Calculated properties

vacancy-ordered double perovskite Cs2TeCl6 (Fm-3m) | HSE06@PBE | computed band gap 3.42 eV [lab value: optical gap 3.15 eV (powder, 300 K, UV-vis absorption)]
BiSb₃Se₂Te₄ (Cm) | r²SCAN+D4 (remark: doubtful: the gap is so narrow that the bands may be inverted) | hole effective mass (harmonic mean over directions) 0.314 mₑ